Simulation summary

r2SCAN predicts that a random alloy of MgTaBiO6 [P42/mnm] has a volume of 12.1 Å³ per atom.

In the lab, EuOI (P4/nmm) shows a volume of 24.41 Å³/atom (diffraction). r2SCAN+rVV10 gives europium oxyiodide [P4/nmm] a volume of 24.5 Å³ per atom.